Computed values

## Ba₂RhGe (space group #129)
r2SCAN results
volume per atom: 38.0 Å³/atom

## KPdPb (space group #11)
r2SCAN results
volume per atom: 30.9 Å³/atom

## Zn₅Al (space group #194)
r2SCAN results
volume per atom: 14.6 Å³/atom

## TaCoGe (space group F-43m)
r2SCAN results
volume per atom: 15.1 Å³/atom

## CaNi₂Pt₃ (space group #191)
r2SCAN results
volume per atom: 16.4 Å³/atom

## SrAuSi₃ (space group #107)
r2SCAN results
volume per atom: 19.4 Å³/atom

## Li₂PdCuH (space group #123)
r2SCAN results
volume per atom: 10.8 Å³/atom

## TaIn₅S₂ (space group #187)
r2SCAN results
volume per atom: 23.7 Å³/atom

## ordered Mg₀.₅Cd₀.₅S (space group #115)
HSE06+D3 results
volume per atom: 23.1 Å³/atom

## PtZnGa (space group #216)
r2SCAN results
volume per atom: 17.2 Å³/atom

## KHg2-type SrAl₂
r2SCAN results
volume per atom: 25.1 Å³/atom

## CuScOS (space group #129)
PBEsol results
volume per atom: 13.2 Å³/atom

## Cs₂LiVS₄ (space group #70)
r2SCAN results
volume per atom: 30.8 Å³/atom
lab value: volume = 29.98 Å³/atom (diffraction)

## cesium magnesium bromide (CsMgBr₃) (space group #194)
r2SCAN+rVV10 results
volume per atom: 31.8 Å³/atom

## Be4PN2 (space group Fd-3m)
r2SCAN results
volume per atom: 8.8 Å³/atom

## Zr₅Sn₃B (space group #193)
r2SCAN results
volume per atom: 20.5 Å³/atom

## 1T-tantalum disulfide
vdW-DF-cx results
volume per atom: 18.7 Å³/atom
lab value: TaS2 (Fmm2): volume = 35.06 Å³/atom (diffraction)

## Sm₂Bi₂Si₃O₁₂ (space group #199)
r2SCAN results
volume per atom: 14.0 Å³/atom

## ordered W₀.₅Mo₀.₅O₂ (space group #4)
r2SCAN results
volume per atom: 11.0 Å³/atom

## titanium diselenide (TiSe₂) (space group #166)
r2SCAN+D4 results
volume per atom: 23.0 Å³/atom
lab value: TiSe2 (P-3m1): volume = 21.80 Å³/atom (diffraction)

## NaBiS2 (space group R-3m)
r2SCAN results
volume per atom: 24.0 Å³/atom

## Sr₂Mg(BO₃)₂ (space group #12)
r2SCAN results
volume per atom: 11.3 Å³/atom
lab value: volume = 11.35 Å³/atom (113 K, diffraction)

## A15 Nb₃Ir
LDA results
volume per atom: 16.4 Å³/atom
lab value: volume = 16.89 Å³/atom (diffraction)

## lithium magnesium nitride (LiMgN) (space group #129)
rev-vdW-DF2 results
volume per atom: 12.1 Å³/atom